formula; symmetry; measured; functional; remark; result
InGa2As3; P63mc, #186; -; DFT (PBEsol); -; "elastic tensor component C44 28.17 GPa; isotropic Poisson ratio (VRH) 0.269; Vickers hardness (empirical model) 5.160 GPa; longitudinal wave speed cL in a polycrystal 4.469 km/s; polycrystalline shear wave velocity 2.511 km/s; Debye temperature from elastic constants 286.6 K"
MnPdNi6; P4/mmm, #123; -; PET-OMat-S (machine-learned potential); -; "elastic tensor component C44 113.6 GPa; isotropic Poisson ratio (VRH) 0.300; longitudinal wave speed cL in a polycrystal 5.598 km/s; polycrystalline shear wave velocity 2.992 km/s; Debye temperature from elastic constants 439.2 K"
IrNiSi4; R-3m, #166; -; MACE-MPA-0 (machine-learned potential); -; elastic tensor component C44 38.98 GPa
Si2CGe; P-4m2; -; DFT-LDA; -; "elastic tensor component C44 94.05 GPa; modulus of rigidity (Hill average) 62.05 GPa; VRH-averaged elastic modulus E 160.7 GPa; isotropic Poisson ratio (VRH) 0.295; Vickers hardness (empirical model) 9.369 GPa"
VGeSi; I4mm, #107; -; PET-OMat-S (machine-learned potential); -; elastic tensor component C44 152.9 GPa
InGa4AlP6; P3m1, #156; -; GFN1-xTB (tight binding); -; "elastic tensor component C44 30.04 GPa; isotropic Poisson ratio (VRH) 0.281; Vickers hardness (empirical model) 5.497 GPa; longitudinal wave speed cL in a polycrystal 5.697 km/s; polycrystalline shear wave velocity 3.142 km/s; Debye temperature from elastic constants 367.9 K"
Pd; Fm-3m, #225; C44 72 GPa (cubic, single crystal, 298 K, adiabatic), Poisson's ratio 0.39 (fcc), longitudinal speed of sound 4.68 km/s, transverse speed of sound 1900 m/s (fcc), Debye temperature 274 K (bulk value); DFT (PBEsol); -; "elastic tensor component C44 78.85 GPa; isotropic Poisson ratio (VRH) 0.381; longitudinal wave speed cL in a polycrystal 4.811 km/s; polycrystalline shear wave velocity 2.113 km/s; Debye temperature from elastic constants 290.7 K"
SiGe; P-3m1, #164; -; DFT (PBE); -; elastic tensor component C44 43.27 GPa
SrSnO2; P4mm, #99; -; optB88-vdW; doubtful: the cell is unstable against strain in DFT; "elastic tensor component C44 16.34 GPa; isotropic Poisson ratio (VRH) 0.289; longitudinal wave speed cL in a polycrystal 3.496 km/s; polycrystalline shear wave velocity 1.903 km/s; Debye temperature from elastic constants 241.3 K"
CdZn5S5Te; P3m1, #156; -; MACE-MPA-0 (machine-learned potential); -; "elastic tensor component C44 14.72 GPa; isotropic Poisson ratio (VRH) 0.342; longitudinal wave speed cL in a polycrystal 4.317 km/s; polycrystalline shear wave velocity 2.117 km/s; Debye temperature from elastic constants 251.5 K"
NbSiC2; P3m1; -; PET-OMat-S (machine-learned potential); -; "elastic tensor component C44 10.24 GPa; isotropic Poisson ratio (VRH) 0.389"
trigonal Te; P3221, #154; C44 32.7 GPa (trigonal, single crystal, 298 K), Poisson's ratio 0.33 (hexagonal), longitudinal speed of sound 2610 m/s, transverse speed of sound 1.41 km/s (polycrystal, 98% dense, ultrasonic pulse-echo), Debye temperature 153 K (trigonal); PBE+D3(BJ); -; "elastic tensor component C44 47.71 GPa; isotropic Poisson ratio (VRH) 0.230; longitudinal wave speed cL in a polycrystal 3.215 km/s; polycrystalline shear wave velocity 1.904 km/s; Debye temperature from elastic constants 197.6 K"
CuGaSn2O6; R3, #146; -; MACE-MPA-0 (machine-learned potential); -; "elastic tensor component C44 37.72 GPa; isotropic Poisson ratio (VRH) 0.348; longitudinal wave speed cL in a polycrystal 5.747 km/s; polycrystalline shear wave velocity 2.774 km/s; Debye temperature from elastic constants 408.3 K"
GeSi4C4Sn; R3m, #160; -; SevenNet-0 (machine-learned potential); -; elastic tensor component C44 54.67 GPa
AlVC2; R3m, #160; -; PET-OMat-S (machine-learned potential); -; "elastic tensor component C44 50.77 GPa; isotropic Poisson ratio (VRH) 0.346; longitudinal wave speed cL in a polycrystal 8.218 km/s; polycrystalline shear wave velocity 3.984 km/s; Debye temperature from elastic constants 582.3 K"
Fe5Rh4Ir; P4/m, #83; -; MACE-MPA-0 (machine-learned potential); -; "elastic tensor component C44 116.1 GPa; isotropic Poisson ratio (VRH) 0.371; longitudinal wave speed cL in a polycrystal 5.088 km/s; polycrystalline shear wave velocity 2.304 km/s; Debye temperature from elastic constants 323.1 K"